ScZrCoZn (P4mm, #99) by DFT (r2SCAN) -> net spin moment 0.21 μ_B/atom
CaCoF6 (R-3m, #166), keeping the BaCoF6 lattice by hybrid DFT (HSE06) -> net spin moment 0.62 μ_B/atom
CrSe2 (Pa-3), on the lattice of CrS2 by r²SCAN+rVV10 -> net spin moment 0.70 μ_B/atom
GdVO4 (I41/amd) by DFT (r2SCAN) -> net spin moment 1.17 μ_B/atom
L12 Fe3Pt (Pm-3m, #221), under biaxial strain of -1.5% in the (111) plane by hybrid DFT (HSE06) -> net spin moment 2.45 μ_B/atom; vs experiment: unstrained Fe0.75Pt0.25 (Pm-3m): saturation moment per atom = 2.15 μB
NaLi2MoF6 (R-3, #148), +1.5% uniaxial strain parallel to [0001] by optB88-vdW -> net spin moment 0.30 μ_B/atom
ZrCr2Mn (F-43m, #216), keeping the TiCr2Mn lattice by PBEsol+SOC -> net spin moment 0.00 μ_B/atom
HfMnAu4 (P4/mmm) by hybrid DFT (HSE06) -> net spin moment 0.73 μ_B/atom
MnFe2Ge (Fm-3m, #225) by PBEsol+SOC -> net spin moment 0.75 μ_B/atom; vs experiment: MnFe2Ge (hexagonal DO19, P63/mmc): saturation moment per atom = 1.212 μB (5 K, vibrating sample magnetometry)
MgCoMn3O8 (P63mc) by hybrid DFT (HSE06) (remark: not the ground state) -> net spin moment 0.92 μ_B/atom
inverse Heusler Mn2RuSn (F-43m, #216), under biaxial strain of -0.5% in the (111) plane by DFT (r2SCAN) -> net spin moment 2.00 μ_B/atom
MgVO2 (C2/m), +2% uniaxial strain along [100] by DFT (PBEsol) -> net spin moment 0.00 μ_B/atom
LaMnSi2 (Cmcm, #63) by DFT (LDA) -> net spin moment 0.49 μ_B/atom; vs experiment: saturation moment per atom = 0.45 μB (powder, 4.2 K, magnetisation extrapolated to infinite field)
TiWS2Te2 (P-6m2, #187) by DFT (LDA) -> net spin moment 0.00 μ_B/atom
Ba2RuAlO6 (Fm-3m), +4.5% shear strain between [110] and [001] by r²SCAN+SOC (remark: not the ground state) -> net spin moment 0.30 μ_B/atom
Rb2MnF4 (I4/mmm) by r²SCAN+rVV10 -> net spin moment 0.00 μ_B/atom
TiAg (Pmma, #51), (010)-plane biaxial strain: +2.4%, cell clamped out of plane by DFT (LDA) -> net spin moment 0.24 μ_B/atom
MoCo2 (Immm, #71), under biaxial strain of +1% in the (001) plane by r²SCAN+rVV10 -> net spin moment 0.82 μ_B/atom
WIrTiAl (F-43m) by DFT (PBEsol) -> net spin moment 0.12 μ_B/atom
W5Fe (P4/mmm, #123) by r²SCAN+SOC -> net spin moment 0.39 μ_B/atom
Co3IrPt8 (C2/m, #12) by DFT (r2SCAN) -> net spin moment 0.78 μ_B/atom
Sm3CoSn (Pm-3m, #221), keeping the La3CoSn lattice by optB86b-vdW+U -> net spin moment 3.30 μ_B/atom
corundum-type vanadium trioxide, +2.4% uniaxial strain parallel to [0001] by DFT (PBEsol) -> net spin moment 0.44 μ_B/atom
VCo2Zn (Fm-3m) by DFT (PBEsol) -> net spin moment 0.25 μ_B/atom
MnAl (P4/mmm), at 15 GPa by HISS -> net spin moment 1.77 μ_B/atom
RbRhF6 (R-3m, #166) by hybrid DFT (HSE06) -> net spin moment 0.25 μ_B/atom
HfVSi2O7 (C2, #5) by LDA+U -> net spin moment 0.27 μ_B/atom
AlCo2Ni (P4/mmm, #123) by r²SCAN+SOC -> net spin moment 0.78 μ_B/atom
PtNi4 (I4/m, #87), -3% uniaxial strain parallel to [110] by DFT (PBEsol) -> net spin moment 0.58 μ_B/atom
RbReCl6 (R-3, #148) by PBEsol+SOC -> net spin moment 0.23 μ_B/atom
Zr3FeRh2 (P4/mmm, #123) by DFT (PBEsol) -> net spin moment 0.11 μ_B/atom
TaTi2Fe3Co3Si3 (Imm2) by DFT (PBEsol) -> net spin moment 0.33 μ_B/atom